[LDA] C38-type MnAlGe, uniaxial strain ∥ [100]: -0.5%: computed E_gap = 0.00 eV; vs expt.: unstrained MnAlGe (P4/nmm): band gap 0 eV (metallic, no gap)
[r2SCAN+D3(BJ)] HfSn3S6Se2 (P3m1, No. 156), (10-10) plane strained biaxially by +1.5%: computed E_gap = 0.63 eV
[HSE06] Sr6TaO8 (Fm-3m, No. 225): computed E_gap = 0.00 eV
[HSEsol] Nb7Ir (R-3m, No. 166): computed E_gap = 0.00 eV
[B1WC] C6H18AlCl3N2 (Pnma, No. 62), uniaxial strain ∥ [100]: -1%: computed E_gap = 7.31 eV
[HSE06] Ba2IrPtSe6 (Fm-3m), at 6 GPa: computed E_gap = 0.00 eV
[r2SCAN+D3(BJ)] CTe2 (P4_2/mnm, No. 136), P = 2 GPa: computed E_gap = 0.16 eV
[PBEsol] Nb2PtPd3 (Pmm2, No. 25), biaxially strained by +1.5% in the (100) plane, cell otherwise fixed: computed E_gap = 0.00 eV